Computed values

We ran PBEsol on a (11-20) slab of K2Hg2AsSb (P3m1, no. 156) (thickness t = 7.0 Å) and found that its electron affinity is 3.7 eV.
We ran PET-OMat-S (machine-learned potential) on SnGe2SiSe8 (P2, no. 3) and found that its shear modulus (Hill average) is 9.26 GPa, its Young's modulus (Hill average) is 22.68 GPa, its Poisson's ratio (Hill average) is 0.224, its longitudinal speed of sound in a polycrystal is 2.498 km/s, its transverse speed of sound in a polycrystal is 1.490 km/s and its elastic Debye temperature is 156.9 K.
When VPd3 (I4/mmm) is measured, the longitudinal speed of sound is 5.137 km/s (polycrystal, ultrasonic) and the transverse speed of sound is 2.664 km/s (polycrystal, ultrasonic). We ran MEAM (force field) on VPd3 (Pm-3m, no. 221) and found that its longitudinal speed of sound in a polycrystal is 5.380 km/s, its transverse speed of sound in a polycrystal is 2.463 km/s and its elastic Debye temperature is 339.1 K.
In the lab, bulk LaNiO3 (R-3c) shows a band gap of 0 eV (a metal, no gap). When the (11-20) surface of LaNiO3 (R-3c) (5.4 Å film) is calculated with HSEsol, the computed band gap is 1.1 eV.
We ran r²SCAN+rVV10 on a two-dimensional crystal of CrGaSe3 (P21/m, no. 11) (1 monolayer) and found that its computed band gap is 1.0 eV.
When a neutral Zr interstitial in ScHfZr6 (P-6m2) (24-atom cell) is calculated with r2SCAN, the largest shift of a host atom is 2.242 Å.
We ran r2SCAN on zinc substituting for cadmium (3-fold site) in KCd4P3 (R-3m, no. 166) (1-in-16 replacement) and found that its lattice constant a is 4.335 Å, its lattice constant c is 35.81 Å, its mean distance from the doped site to its 3 nearest neighbours is 2.391 Å and its change in volume per atom is -1.051 %.
When a (010) slab of RhCu5Al6 (Cmmm, no. 65) (thickness t = 18.9 Å) is calculated with GAM (remark: doubtful: it includes the strain energy of another functional's geometry), the surface energy is 1.5 J/m².
When YScAg4 (P4/mmm, no. 123) is calculated with vdW-DF3-opt2, the computed band gap is 0.0 eV.
We ran HSE06 on tellurium substituting for arsenic (site 4 of 4) in In7GaAs4Sb4 (Pm, no. 6) (1-in-8 replacement) (remark: doubtful: it includes the strain energy of another functional's geometry) and found that its substitution energy is 0.2 eV.
When Sn2Si9C (P3m1, no. 156) is calculated with r2SCAN, the lattice constant a is 3.842 Å and the lattice constant c is 19.23 Å.
When a (11-20) slab of LaRh2CoGa4 (R-3m, no. 166) (thickness t = 8.3 Å) is calculated with PBEsol, the surface energy is 1.5 J/m².
We ran r2SCAN on InAl2Ga3PAs5 (Cm, no. 8) and found that its mean distance from Al to its 4 nearest neighbours is 2.447 Å and its mean distance from Ga to its 4 nearest neighbours is 2.458 Å.
When the (001) surface of MgY2Te4 (C2/m) (13.1 Å film) is calculated with HISS, the ionization energy is 5.2 eV.
We ran PET-OMat-S (machine-learned potential) on Rb2HgGeSe4 (I-42m, no. 121) (remark: without LO-TO splitting) and found that its highest zone-center phonon is 254 cm⁻¹.
We ran PET-OMat-S (machine-learned potential) on InGa2Sc3N6 (Amm2, no. 38) and found that its volume is 13 Å³ per atom.